DFT results

According to DFT (LDA), Mn2CoGe [P4/mmm] (-1.5% biaxial strain in the (001) plane) has a net magnetization of 1.33 μ_B/atom. Experimentally, unstrained Mn2CoGe (F-43m) has a saturation moment per atom of 0.7475 μB (polycrystal, 5 K, SQUID).

At the BEEF-vdW level, Mn2Ga3 [P-3m1] (spins alternating (11-20) planes) shows a net magnetization of 0.00 μ_B/atom.

According to DFT (PBEsol), the V-Fe-Co compound VFeCo6 [P-6m2] (remark: doubtful) has a net magnetization of 1.02 μ_B/atom.

According to PBEsol+SOC, the Co-Cu-Ag compound Co4CuAg [P4/mmm] has a net magnetization of 1.06 μ_B/atom.

According to MS-B86bl, tungsten iron germanide (W4Fe5Ge) [P4/mmm] has a net magnetization of 0.80 μ_B/atom.

According to hybrid DFT (HSE06), IrAu5 [C2/m] has a net magnetization of 0.14 μ_B/atom.

According to DFT (LDA), ordered Ba0.5Sr0.5RuO3 [Imm2] (+1.5% uniaxial deformation along [001]) has a net magnetization of 0.27 μ_B/atom.

At the SOGGA11 level, FeI4 [I-42m] shows a net magnetization of 0.80 μ_B/atom.

At the DFT (PBEsol) level, the Co-Cu-Ni compound Co2Cu5Ni5 [C2/m] (+1.5% equibiaxial strain in (001), other strain components zero) shows a net magnetization of 0.46 μ_B/atom.

At the DFT (r2SCAN) level, cesium rubidium manganese oxide (CsRb2MnO4) [I-42m] shows a net magnetization of 0.25 μ_B/atom.

At the DFT (PBEsol) level, Fe5Ga [P-3m1] shows a net magnetization of 1.79 μ_B/atom.

At the PBEsol+SOC level, CsGdS2 [P63/mmc] shows a net magnetization of 1.74 μ_B/atom.

According to hybrid DFT (HSE06), barium uranium chromium oxide (Ba2UCrO6) [P4/mmm] (P4/mmm atomic arrangement with 33% mixed pairs) has a net magnetization of 0.40 μ_B/atom.

According to DFT (r2SCAN), Au7Mn2 [P-31m] (remark: not the ground state) has a net magnetization of 1.00 μ_B/atom.

According to DFT (r2SCAN), MgVCo4Ga2 [P4/mmm] has a net magnetization of 0.18 μ_B/atom.

At the PBEsol+SOC level, the Mn-Co-Ga compound MnCo5Ga4 [P4/mmm] shows a net magnetization of 0.47 μ_B/atom.

At the DFT (r2SCAN) level, the Co-Pt compound CoPt7 [Fm-3m] shows a net magnetization of 0.58 μ_B/atom.

According to DFT (PBEsol), NaTbSe2 [R-3m] has a net magnetization of 1.50 μ_B/atom.

At the DFT (r2SCAN) level, lead rhodium fluoride (PbRhF6) [R-3m] (at the lattice parameters of BaRhF6) shows a net magnetization of 0.12 μ_B/atom.

At the DFT (PBEsol) level, CeLi2In [Fm-3m] shows a net magnetization of 0.23 μ_B/atom.

According to hybrid DFT (HSE06), the Fe-Sn compound FeSn5 [I4/mcm] has a net magnetization of 0.46 μ_B/atom.

According to hybrid DFT (HSE06), calcium osmium bismuth oxide (Ca2OsBiO6) [R-3] (ε_biax = -3% in the (0001) plane) has a net magnetization of 0.30 μ_B/atom.

At the AM05 level, MnFe2PtNi2 [P2/m] shows a net magnetization of 1.64 μ_B/atom.

According to N12, the Y-Cr-Ni compound YCrNi6 [P4/mmm] has a net magnetization of 0.19 μ_B/atom.